PdZn₇ (Fm3̄m) / r2SCAN meta-GGA / resistivity at 300 K 5.6 μΩ cm
Hf2ZrVN2 (Pm) / GGA-PBEsol / resistivity at 300 K 37.9 μΩ cm
YInCu (I4mm) / GGA-PBEsol / resistivity at 300 K 26.6 μΩ cm
MoTa₂V₃C₃ (P3m1) / GGA-PBEsol / resistivity at 300 K 23.8 μΩ cm
MgAu₃ (I4/mmm) / r2SCAN meta-GGA / resistivity at 300 K 5.9 μΩ cm
ScAg₅Si (P4/mmm) / GGA-PBEsol / resistivity at 300 K 18.0 μΩ cm
BaZnAl₃ (I4̄m2) / r2SCAN meta-GGA / resistivity at 300 K 24.3 μΩ cm
YAuAg (Cmcm) / GGA-PBEsol / resistivity at 300 K 19.1 μΩ cm
Nb₂PtAu (P4/mmm) / GGA-PBEsol / resistivity at 300 K 13.5 μΩ cm
Ti₂NP (R3m), with the lattice vectors of Ti₂NAs / r2SCAN meta-GGA (remark: doubtful) / resistivity at 300 K 30.7 μΩ cm
HfTi₂Zn (P4/mmm) / r2SCAN meta-GGA / resistivity at 300 K 47.6 μΩ cm
Lu2PtAg (P4/mmm) / GGA-PBEsol / resistivity at 300 K 17.5 μΩ cm
Zr2W2C3 (R-3m) / r2SCAN meta-GGA / resistivity at 300 K 60.1 μΩ cm
BaSrCu2 (P4/mmm), on the lattice of BaSrZn2 / r2SCAN meta-GGA / resistivity at 300 K 55.8 μΩ cm
SrAgGa (Imm2) / GGA-PBEsol / resistivity at 300 K 34.5 μΩ cm
V₂CAl (R3̄m) / r2SCAN meta-GGA / resistivity at 300 K 45.5 μΩ cm [experimental value: V2CAl (P63/mmc): resistivity 80 μΩ cm (polycrystal, 295 K, four-probe)]
VW₃CN₃ (Amm2) / GGA-PBEsol / resistivity at 300 K 17.3 μΩ cm
BaAuCuZn (R3m) / GGA-PBEsol / resistivity at 300 K 21.2 μΩ cm
Ag₂CuAl₉ (P3̄m1) / GGA-PBEsol / resistivity at 300 K 8.7 μΩ cm
beta-elemental tin (I4₁/amd), -1.2% biaxial strain parallel to (100) / r2SCAN meta-GGA / resistivity at 300 K 9.9 μΩ cm [experimental value: unstrained Sn (β, I41/amd): resistivity 12 μΩ cm (293.15 K)]
MgAu5Al (P4/mmm) / GGA-PBEsol / resistivity at 300 K 8.1 μΩ cm
CaY₂P (R3̄m) / GGA-PBEsol / resistivity at 300 K 58.6 μΩ cm
Ta₂NbB₄ (Immm), with the lattice vectors of Ta₂VB₄ / GGA-PBEsol / resistivity at 300 K 7.0 μΩ cm
hcp palladium / r2SCAN meta-GGA / resistivity at 300 K 15.8 μΩ cm [experimental value: Pd (Fm-3m): resistivity 10.8 μΩ cm (293 K)]
Ta₄GeSi₇ (Pmm2), with the lattice vectors of W₄GeSi₇ / r2SCAN meta-GGA / resistivity at 300 K 8.4 μΩ cm
NbPt (Pmma) / r2SCAN meta-GGA / resistivity at 300 K 18.1 μΩ cm
Mo₂CoP (Amm2) / r2SCAN meta-GGA (remark: doubtful) / resistivity at 300 K 58.8 μΩ cm
CdY4Zn2Al (R-3m) / GGA-PBEsol / resistivity at 300 K 64.0 μΩ cm
AlB2-type MgB2 (P6/mmm) / GGA-PBEsol / resistivity at 300 K 5.7 μΩ cm [experimental value: resistivity 9.6 μΩ cm (polycrystal, 300 K)]
TaNb₂Au₃ (P4/mmm) / r2SCAN meta-GGA / resistivity at 300 K 14.5 μΩ cm
Hf₂NSe (P6₃/mmc) / GGA-PBEsol / resistivity at 300 K 26.6 μΩ cm
titanium (P6/mmm) / GGA-PBEsol / resistivity at 300 K 50.1 μΩ cm [experimental value: Ti (P63/mmc): resistivity 39 μΩ cm (polycrystal, 273 K, handbook value)]